Computed values

We ran GGA-PBE on ordered Hf₀.₁₂₅Zr₀.₈₇₅O₂ in P1 and found that its theoretical electronic band gap is 3.57 eV.
We ran GGA-PBEsol on the (100) surface of alpha-RbC₂N₃ (8.6 Å film) and found that its theoretical electronic band gap is 4.52 eV.
We ran HSE06@PBE on the (010) surface of ordered In₀.₅Ga₀.₅P₀.₅As₀.₅ in Cm (10.3 Å film) and found that its theoretical electronic band gap is 1.57 eV.
When In2Ga2AlAs3P2 in Cm is calculated with r²SCAN, the theoretical electronic band gap is 1.13 eV.
We ran PBE0@PBE on HfSiO₄ in I-4m2 and found that its theoretical electronic band gap is 6.55 eV. In the lab, HfSiO4 (amorphous) shows a band gap of 6.0 eV.
We ran LDA on the (100) surface of t-HfO₂ (9.0 Å film) and found that its theoretical electronic band gap is 3.09 eV. Experiment gives bulk HfO2 (monoclinic, P21/c) a band gap of 5.7 eV.
We ran WC on ordered Zn₀.₇₅Cd₀.₂₅S in P-43m and found that its theoretical electronic band gap is 1.94 eV. As measured, Zn0.75Cd0.25S (alloy, P63mc) has a band gap of 3.2 eV (film, optical absorption).
We ran GGA-PBE on the (010) surface of HfTi2N3 in C2/c (4.6 Å film) and found that its theoretical electronic band gap is 0.00 eV.
When the (110) surface of cubic CdSe in F-43m (11.0 Å film) is calculated with r²SCAN, the theoretical electronic band gap is 1.65 eV. In the lab, bulk CdSe (zincblende, F-43m) shows a band gap of 1.7 eV (300 K).
We ran GGA-PBEsol on zinc-blende AlAs in F-43m and found that its theoretical electronic band gap is 1.34 eV. As measured, it has a band gap of 2.16 eV.
When Ge₂SiN₄ in P2₁/m is calculated with HSE06@PBE, the theoretical electronic band gap is 4.11 eV.
When a (101) film of WSi2 (about 9 Å thick, with Ge for the outermost Si) is calculated with GGA-PBEsol, the theoretical electronic band gap is 0.00 eV.
When CaF₂ in Pnma is calculated with HSEsol, the theoretical electronic band gap is 9.89 eV. Measurements on CaF2 (Fm-3m) find a band gap of 11.8 eV.
When the (010) surface of Sn₂GeSeTe₂ in P2₁/m (8.7 Å film) is calculated with GGA-PBE, the theoretical electronic band gap is 0.59 eV.
When GaAlO₃ in R3c is calculated with HSE06@PBE, the theoretical electronic band gap is 5.68 eV. When GaAlO3 (alloy, R-3c) is measured, the band gap is 6.45 eV (film, XPS energy-loss onset).
When the (010) surface of HfSnO4 in P21/m (6.9 Å film) is calculated with HSE06@PBE, the theoretical electronic band gap is 4.44 eV.
We ran HSE06@PBE on BiSbSeTe₂ in R3m and found that its theoretical electronic band gap is 0.44 eV.
We ran GGA-PBE on the (110) surface of zincblende GaAs in F-43m (6.1 Å film) and found that its theoretical electronic band gap is 0.34 eV. Experimentally, bulk GaAs (F-43m) has a band gap of 1.42 eV (300 K, bulk).
When hexagonal LaCl₃ is calculated with HSE, the theoretical electronic band gap is 5.73 eV. In the lab, it shows a band gap of 7.0 eV.
We ran HSE06@PBE on Na2PNbS6 in R3 and found that its theoretical electronic band gap is 1.37 eV.
We ran GGA-PBEsol on ordered ScCdIn₀.₅Ga₀.₅C₂ in I-42m and found that its theoretical electronic band gap is 0.41 eV.
We ran GGA-PBE on Na2TaNbO6 in R3 and found that its theoretical electronic band gap is 2.72 eV.
When the (11-20) surface of K₄ZnCSe in R3m (5.5 Å film) is calculated with GGA-PBEsol (remark: doubtful: the gap is so narrow that the bands may be crossed or inverted), the theoretical electronic band gap is 0.06 eV.
When a two-dimensional crystal of MoAsBr in R3m (4 layers) is calculated with LDA, the theoretical electronic band gap is 0.00 eV.
We ran LDA on the (11-20) surface of In5NAs4 in R3m (8.5 Å film) and found that its theoretical electronic band gap is 0.56 eV.
When a (001) slab of CaBr₂ (about 11 Å thick) is calculated with HSE, the theoretical electronic band gap is 5.23 eV.
When the (111) surface of ceria (CeO₂) (9.3 Å film) is calculated with GGA-PBE, the theoretical electronic band gap is 1.75 eV. When bulk CeO2 (fluorite, Fm-3m) is measured, the band gap is 3.23 eV (diffuse reflectance).
When the (110) surface of TaRe₂ in I4/mmm (6.7 Å film) is calculated with GGA-PBE, the theoretical electronic band gap is 0.00 eV.
We ran SCAN on the (110) surface of ordered Ge₀.₂₅Si₀.₇₅ in Pmma (4.1 Å film, hydrogen-capped) and found that its theoretical electronic band gap is 2.91 eV.
We ran r²SCAN on the (10-10) surface of Mg₂CdZn₃O₆ in P31m (14.9 Å film) and found that its theoretical electronic band gap is 1.92 eV.
We ran r²SCAN on Ge₂SbGaTe₄Se in P3m1 and found that its theoretical electronic band gap is 0.00 eV.
We ran GGA-PBEsol on ordered In₀.₂₅Ga₀.₇₅P₀.₇₅As₀.₂₅ in P1 and found that its theoretical electronic band gap is 0.91 eV.